## Cu₃PtSr₂ (R3̄m)
DFT (r2SCAN) results
resistivity ρ at 300 K: 51.8 uOhm cm

## YIrGa5 (P4/mmm)
DFT (r2SCAN) results
resistivity ρ at 300 K: 19.4 uOhm cm

## SrCuZn2In (Imm2)
DFT (r2SCAN) results
resistivity ρ at 300 K: 16.6 uOhm cm

## ZnPt₄La (F4̄3m)
DFT-PBEsol results
resistivity ρ at 300 K: 47.3 uOhm cm

## CuNiMg₂ (P4/mmm)
DFT-PBEsol results
resistivity ρ at 300 K: 5.8 uOhm cm

## MoTa (Cmme)
DFT-PBEsol results
resistivity ρ at 300 K: 7.0 uOhm cm

## Ag₄Ti₃Zr (P4mm)
DFT (r2SCAN) results
resistivity ρ at 300 K: 22.4 uOhm cm

## AlZr₂Hf (P4/mmm)
DFT (r2SCAN) results
resistivity ρ at 300 K: 37.2 uOhm cm

## HfTaTi2N4 (Pmm2), on the lattice of HfZrTi2N4
DFT-PBEsol results
resistivity ρ at 300 K: 23.6 uOhm cm

## W₂NbTaC₃ (R3m)
DFT-PBEsol results
resistivity ρ at 300 K: 40.4 uOhm cm

## LaZnSi (Pmmm)
DFT (r2SCAN) results
resistivity ρ at 300 K: 85.9 uOhm cm

## V₂CAl (R3̄m), same cell size and shape as V₂CSn
DFT-PBEsol results
resistivity ρ at 300 K: 50.7 uOhm cm
expt.: unstrained V2CAl (P63/mmc): resistivity = 25 μΩ cm (300 K)

## AgPd₅Se (P4/mmm)
DFT-PBEsol results
resistivity ρ at 300 K: 10.8 uOhm cm

## Mg2PtSi (P63/mmc)
DFT-PBEsol results
resistivity ρ at 300 K: 13.4 uOhm cm

## AgTiZr₂ (P4₂/mmc)
DFT-PBEsol results
resistivity ρ at 300 K: 64.4 uOhm cm

## TiMoAlN (P-6m2)
DFT-PBEsol results
resistivity ρ at 300 K: 47.4 uOhm cm

## CuRhTi₄ (P4/mmm)
DFT (r2SCAN) results
resistivity ρ at 300 K: 23.3 uOhm cm

## Al₂PtV (P4/mmm)
DFT-PBEsol results
resistivity ρ at 300 K: 16.0 uOhm cm

## δ-SnAu (P6₃/mmc), uniaxial strain ε = +0.5% along [112̄0]
DFT-PBEsol results
remark: doubtful: the k-mesh, or the interpolation on it, may be too coarse
resistivity ρ at 300 K: 10.8 uOhm cm
expt.: unstrained SnAu (P63/mmc): resistivity = 8 μΩ cm (298 K)

## NiRuMo₂ (I4/mmm)
DFT (r2SCAN) results
resistivity ρ at 300 K: 9.5 uOhm cm

## Nb2Mo2CN3 (P2/m)
DFT (r2SCAN) results
resistivity ρ at 300 K: 19.0 uOhm cm

## W₂Zr₂C₃ (Imm2), same cell size and shape as Ti₂W₂C₃
DFT (r2SCAN) results
resistivity ρ at 300 K: 35.4 uOhm cm

## Pt₂MoW (I4/mmm), same cell size and shape as WMoRh₂
DFT (r2SCAN) results
resistivity ρ at 300 K: 26.0 uOhm cm

## SnAlTi₄ (C2/m)
DFT (r2SCAN) results
resistivity ρ at 300 K: 29.7 uOhm cm

## PtAg₂SrGe (I4mm)
DFT (r2SCAN) results
resistivity ρ at 300 K: 24.1 uOhm cm

## MoHfB₂ (Amm2), same cell size and shape as TaMoB₂
DFT-PBEsol results
resistivity ρ at 300 K: 12.5 uOhm cm

## Nb₅Ta (Cmmm)
DFT (r2SCAN) results
resistivity ρ at 300 K: 23.1 uOhm cm

## CsCl-type ruthenium aluminide
DFT-PBEsol results
resistivity ρ at 300 K: 6.6 uOhm cm
expt.: resistivity = 14.3 μΩ cm (polycrystal, 300 K, van der Pauw)

## AuHf₄SiC₂ (P6̄m2), same cell size and shape as Ta₄AuSiC₂
DFT (r2SCAN) results
resistivity ρ at 300 K: 32.2 uOhm cm

## IrRh3 (Pm-3m)
DFT-PBEsol results
resistivity ρ at 300 K: 5.2 uOhm cm

## PtNb₂Ti (P4₂/mmc)
DFT (r2SCAN) results
resistivity ρ at 300 K: 42.1 uOhm cm

## Ta₂ZrC₂ (Immm)
DFT (r2SCAN) results
resistivity ρ at 300 K: 17.4 uOhm cm